{"compound": "AlB2-type WB2", "space_group": "P6/mmm", "method": "TPSS", "computed bandgap [eV]": 0.00, "experimental value": "WB2 (P63/mmc): band gap = 0 eV (metallic, no gap)"}
{"compound": "LaAuO2", "space_group": "R-3m", "method": "HSE", "lowest ω_opt(Γ) (< 0 if imaginary) [cm⁻¹]": 84.52}